First-principles data

rock-salt LaTe (Fm-3m) | DFT-PBE | density of states within about 0.4 eV of the Fermi energy: 0.742 states/eV per atom
AlInGa2O6 (R3) | DFT-PBEsol | polycrystalline shear modulus in the Voigt-Reuss-Hill approximation: 93.76 GPa | modulus of elasticity (Hill average): 243.7 GPa | frequency of the highest optical mode at Γ in the computed cell: 667.1 1/cm | energy relative to the composition-weighted average of InGaO3 and AlGaO3 in their R-3 forms: 26.14 meV per atom | Poisson's ratio from the Hill-averaged bulk and shear moduli: 0.300 | longitudinal acoustic velocity (polycrystalline average): 7.260 km s⁻¹
Ru3Rh4 (C2/m) | DFT-PBE | lattice parameter a: 8.952 Å | lattice parameter b: 2.699 Å | c-axis length: 8.120 Å | calculated density: 12.16 g/cc | average distance from each atom to its closest neighbor: 2.668 Å | conventional unit cell angle β: 95.77 deg
ordered In0.5Al0.5N(100) (Pna21), 8.6 Å thin film | DFT-r2SCAN | calculated band gap: 1.3 eV [measured: In0.5Al0.5N (alloy, wurtzite, P63mc): optical gap 2.56 eV (film, sputtered on sapphire, degenerate n-type 10^20-10^21 cm-3, Burstein-Moss shifted)]
SiGe (R-3m) | DFT-HSE06 | calculated widest gap in the density of states around EF: 1.091 eV | calculated ε(lowest unoccupied) − ε(highest occupied): 1.091 eV [measured: Si0.5Ge0.5 (alloy, amorphous): optical gap 1.45 eV (film, hydrogenated a-Si,Ge:H, about 50 at.% Ge, glow discharge, Tauc plot)]
columbium carbide (NbC) (P63/mmc) | DFT-PBEsol (remark: doubtful) | density of states within about 0.4 eV of the Fermi energy: 0.434 states/eV per atom
ordered Cd0.5Zn0.5S0.75Te0.25 (P3m1) | PET-OMAD-S+D3(BJ) (machine-learned potential) (remark: without LO-TO splitting) | highest Γ-point phonon frequency: 335 1/cm
PtPdSe2S2 (Pc), ultrathin sheet, 2L | rev-vdW-DF2 | effective mass of electrons: 0.58 m₀
Y4In3Cu (Im-3m) | DFT-r2SCAN | E_f: -0.5 eV atom⁻¹
ordered Sb2Te1.5Se1.5(010) (Cm), 4.1 Å thin film | DFT-PBE | ionization energy: 4.5 eV
C14 TaMn2 | DFT-r2SCAN | density of states within about 0.4 eV of the Fermi energy: 1.330 states/eV per atom
LiNbO3-type manganese metatitanate, Ni substitutional on Mn, 1 out of 8 | DFT-PBEsol | lattice parameter a: 5.079 Å | c-axis length: 13.84 Å | avg. dopant–NN distance (6 neighbors): 2.068 Å | volume change per atom: -0.797 %
clausthalite (lead monoselenide), neutral Se-site vacancy, supercell of 32 atoms, under lead-rich conditions | DFT-PBEsol (remark: doubtful) | formation energy: 1.3 eV
α-quartz silicon(IV) oxide(0001), 5.4 Å thin film | DFT-PBEsol | ionization energy: 8.3 eV [measured: SiO2 (amorphous): ionisation energy 9.4 eV]
PbSiS3 (R3c) | PBE0@PBE | calculated band gap: 2.8 eV
ZnSiAsBi (R3m) | DFT-PBEsol | density of states within about 0.4 eV of the Fermi energy: 0.080 states/eV per atom
Bi2MnAlO6 (R3) | AM05 | largest atomic spin magnetic moment: 3.564 Bohr magnetons
LiSbSn2O6 (R3) | DFT (LDA) | calculated widest gap in the density of states around EF: 1.303 eV | calculated ε(lowest unoccupied) − ε(highest occupied): 1.303 eV
ordered Ge0.25Si0.75O2 (Cmmm) | DFT-PBE | calculated widest gap in the density of states around EF: 3.865 eV | calculated ε(lowest unoccupied) − ε(highest occupied): 3.865 eV
Sc5Ta5Ge6 (Pm), neutral Ge-site vacancy (site 1 of 6), 32-atom cell, chemical potentials of the pure elements | PET-OMAD-S (machine-learned potential) | formation energy: 3.4 eV
AlIn5N6 (P31m) | HSE06@PBE | calculated minimum direct band gap: 1.075 eV
SnP (I4mm), (110) surface, 10.8 Å film | PBEsol+D3 | WF: 4.2 eV
LiCuBr2(100) (Pmn21), 4.0 Å thin film | DFT (LDA) (remark: doubtful: it includes the strain energy of another functional's geometry) | surface formation energy: 0.3 J/m^2
brookite TiO2 (Pbca), (010) surface, 9.2 Å film | PET-OMAD-S (machine-learned potential) | surface formation energy: 1.0 J/m^2 [measured: TiO2 (brookite, Pbca): mean surface energy 1 J/m² (calorimetry)]
ordered GaP0.5As0.5 (P3m1) | rSCAN | calculated widest gap in the density of states around EF: 1.301 eV | calculated ε(lowest unoccupied) − ε(highest occupied): 1.301 eV [measured: GaP0.5As0.5 (alloy, F-43m): band gap 2.0 eV (300 K)]
Y4AgHg2In(11-20) (R-3m), 7.8 Å thin film | DFT (LDA) | WF: 3.2 eV
anti-rutile dititanium nitride(100), 9.9 Å thin film | PET-MAD-S 1.6 (machine-learned potential) | surface formation energy: 2.9 J/m^2
ordered Hf0.25Zr0.5Ti0.25O2 (Cmmm) | DFT-r2SCAN | volume per atom: 12 Å^3/atom
Sc2AlN3 (I4/mmm) | PET-OMat-S+D3(BJ) (machine-learned potential) | volume per atom: 10 Å^3/atom
WSSe (P-3m1), sheet, 5 layers | PBE+D3(BJ) | average distance from each atom to its closest neighbor: 2.453 Å | thickness d from the bottommost to the topmost atom: 28.25 Å | mean interlayer d-spacing: 6.246 Å
vanadium(IV) oxide (VO2), film with its surfaces parallel to the (100) planes, ≈9 Å thick, O → S substitution at the outermost O sites | DFT-PBEsol | WF: 5.9 eV
NaLiGaH2 (I4mm) | DFT (LDA) | density of states within about 0.4 eV of the Fermi energy: 0.091 states/eV per atom